First-principles data

Compound	Symmetry	Case	Functional	Remark	Result	measured
Bi2MnFeO6	No. 123	-	PBE	-	near-Fermi-level density of states (DOS, window half-width ≈ 0.2 eV) 0.375 states/eV per atom; spin polarisation in the vicinity of the Fermi level -42.36 %; largest atomic spin magnetic moment 3.249 μB	-
PtCuAl5	Cm	-	SevenNet-l3i5 (machine-learned potential)	-	bulk modulus 113 GPa	-
anhydrous calcium sulfate	No. 216	-	PBEsol+D3	-	mean atomic volume 25.2 Å³/atom	CaSO4 (Cmcm): volume 12.73 Å³/atom (diffraction)
TiNbAlC	No. 187	ε_[0001] = +2%, uniaxial	PET-MAD-S 1.6 (machine-learned potential)	without LO-TO splitting	ω_max(Γ) 651 1/cm	-
TiSiC2	R3m	-	PBE	-	wavenumber of the lowest-lying optical phonon at the Brillouin zone centre (negative if imaginary) -66.54 1/cm	-
ordered Hf0.5Zr0.5S2	-	2D form	LDA	-	CBM depth below vacuum 5.52 eV	-
bcc metallic silver	-	-	PBE	-	near-Fermi-level density of states (DOS, window half-width ≈ 0.2 eV) 0.289 states/eV per atom; mean Fermi speed 13.64 10⁵ m/s; E − E_fcc 24.68 meV per atom	-
zinc(II) chloride	No. 166	-	LDA	without LO-TO splitting	ω_max(Γ) 270 1/cm	-
anti-CdI2-type dititanium monoxide	-	-4.5% (0001) biaxial strain, out-of-plane dimension fixed	GFN1-xTB (tight binding)	-	wavenumber of the lowest-lying optical phonon at the Brillouin zone centre (negative if imaginary) 164.3 1/cm	-
NbMoSe2S2	No. 156	ε_[1-100] = -1.5%, uniaxial	PBE+D3(BJ)	-	mean atomic volume 19.0 Å³/atom	-
Fe3Ni	No. 221	same cell size and shape as Fe3Pd	SevenNet-l3i5 (machine-learned potential)	-	longitudinal wave velocity of the polycrystalline aggregate 4.372 km s⁻¹; S-wave velocity of the polycrystalline material 2.291 km s⁻¹; elastic Debye temperature θ_D 324.1 K	-
ordered Ba0.75Ca0.25	No. 225	-	LDA	doubtful: it includes the strain energy of another functional's geometry	heat of formation 0.07 eV per atom	-